Computed values

TaNb3Se2 (P4mm), +3% biaxial strain in the (001) plane, other dimensions held
functional: r2SCAN+D3(BJ)
DOS within ~0.2 eV of E_F: 0.554 states/eV per atom
energy relative to the unstrained structure: 37.24 meV per atom
avg. in-plane stress (+ = tension): 9.950 GPa

cubic TaFeIrAl (F-43m)
functional: PET-OMat-S (machine-learned potential)
longitudinal wave speed c_L in a polycrystal: 4.750 km/s
polycrystalline transverse sound velocity: 1.901 km/s
elastic-constant Debye temperature T_D: 263.6 K

trigonal BaInAs (P3m1)
functional: PBEsol
elastic constant C13: 27.87 GPa
elastic constant C33: 42.54 GPa
elastic constant C44: 29.45 GPa
Poisson's ratio (Hill): 0.276
longitudinal wave speed c_L in a polycrystal: 3.292 km/s
polycrystalline transverse sound velocity: 1.832 km/s

MgAg2Al2 (C2/m), at 1.5 GPa
functional: SCAN+rVV10
DOS within ~0.2 eV of E_F: 0.255 states/eV per atom

orthorhombic La2YTi (Pmmm)
functional: HSE06
DOS within ~0.2 eV of E_F: 0.865 states/eV per atom
Fermi velocity averaged over the Fermi surface: 4.586 10⁵ m/s

tetragonal Sr2MgCu (P4mm), fixed Sr2MgAg cell
functional: r²SCAN
remark: doubtful
Fermi velocity averaged over the Fermi surface: 4.920 10⁵ m/s

orthorhombic TaAgInSn (Pmmm)
functional: PET-OMAD-S (machine-learned potential)
remark: without LO-TO splitting
maximum zone-center phonon frequency (no LO-TO splitting): 186 cm⁻¹

orthorhombic ordered K0.5Rb1.5PdH2 (Amm2), uniaxially strained by -2.4% along [010]
functional: TASK
calculated bandgap: 2.27 eV

cubic K2TiTeO6 (Fm-3m)
functional: r2SCAN+D3(BJ)
ΔH_f: -2.16 eV per atom

Nb4Au3 (P6/mmm), on the lattice of Nb4Cu3
functional: PBEsol
lowest optical-branch frequency at the BZ center (negative for an imaginary mode): 46.30 cm⁻¹

cubic TaRhNi4 (F-43m), (001) in-plane biaxial strain of -0.75%
functional: r²SCAN
cell volume per atom: 11.8 Å³ per atom

chalcopyrite CuInTe2
functional: r²SCAN
density ρ: 5.936 g/cc
average nearest-neighbor distance: 2.646 Å
lattice parameter along the a axis: 6.233 Å
lattice parameter c: 12.49 Å
average distance between Cu and its 4 nearest neighbours: 2.585 Å
expt.: density = 6.1 g/cm³ (chalcopyrite), a = 6.179, c = 12.36 Å

trigonal Nb2TiSiC4 (P3m1), uniaxially strained by +2.4% along [11-20]
functional: SevenNet-l3i5 (machine-learned potential)
cell volume per atom: 13.0 Å³ per atom

cubic Ti3InN (Pm-3m), (001) in-plane biaxial strain of -1%
functional: r²SCAN
cell volume per atom: 14.7 Å³ per atom

rhombohedral ordered In1.5Al0.5S3 (R3)
functional: r²SCAN
cell volume per atom: 20.9 Å³ per atom

monoclinic Zn3PCl2I (Pm)
functional: PBEsol+D3(BJ)
remark: doubtful: it includes the strain energy of another functional's geometry
ΔH_f: -0.71 eV per atom